Calculated properties

At the PET-MAD-S 1.6 (machine-learned potential) level, In3N8Sc4Y (Pm) ((001) in-plane biaxial strain of -1.6%) shows a mean atomic volume of 11.9 A^3/atom.
According to SevenNet-l3i5 (machine-learned potential), MgN2Sn (P3m1) has a mean atomic volume of 14.5 A^3/atom.
According to RPBE, GaAlSb2 (Cm) (+4.5% shear strain between [100] and [010]) (remark: doubtful) has a conduction-band effective mass of 0.04 m_0.
At the PBE level, rutile VO2 (P42/mnm) shows a density of states at the Fermi level of 0.495 states/eV per atom, a spin polarisation in the vicinity of the Fermi level of 99.97 %, a largest on-site spin moment of 1.034 Bohr magnetons and an E − E(I4/m) of -34.55 meV per atom.
At the PBEsol level, TiC2 (P6/mmm) shows a mean atomic volume of 7.7 A^3/atom.
At the PET-OMat-S (machine-learned potential) level, Al2NP (P3m1) ((0001) in-plane biaxial strain of -1.2%) shows a mean atomic volume of 15.0 A^3/atom.
At the LDA level, InAl4As4Sb (Imm2) (-2.4% uniaxial strain along [100]) shows a reciprocal of the direction-averaged inverse hole effective mass of 0.179 m_0, a strain energy of 4.412 meV per atom and a σ (uniaxial, tension positive) of -2.396 GPa.
At the PBEsol level, CoCuZr2 (Pm) shows a density of states N(E) averaged over approximately EF ± 0.2 eV of 0.897 states/eV per atom and a mean Fermi velocity ⟨vF⟩ of 2.291 10⁵ m/s.
According to SevenNet-0 (machine-learned potential), W2Mo5CrN8 (Pm) has a mean atomic volume of 10.1 A^3/atom.
At the PBE0 level, ordered Sn0.5Si0.5O2 (Pnc2) shows a calculated smallest direct gap of 4.659 eV.
According to PBE0@PBE, AgAuO (Cmme) (+2.4% uniaxial strain along [100]) has a calculated band gap of 2.30 eV.
At the PBE level, AlNTa (P4/nmm) shows a B0 of 149 GPa.
At the MEAM (force field) level, CaMg (Imma) shows a relative energy E_rel (reference: R-3m ordering) of 6.240 meV per atom.
At the PBE level, NiAs-type MnTe (biaxially strained by -3% in the (0001) plane, cell otherwise fixed) shows a calculated band gap of 0.00 eV. Experiment gives unstrained MnTe (P63/mmc) a band gap of 1.27 eV.
At the PBE+D3(BJ) level, TiNbS3Te (P3m1) shows a density of states N(E) averaged over approximately EF ± 0.2 eV of 0.741 states/eV per atom.
At the PET-MAD-S 1.6 (machine-learned potential) level, Al4Ba (I4/mmm) (biaxially strained by +4.5% in the (001) plane, cell otherwise fixed) shows a softest optical mode frequency at q = 0 (negative if unstable) of 92.71 cm-1.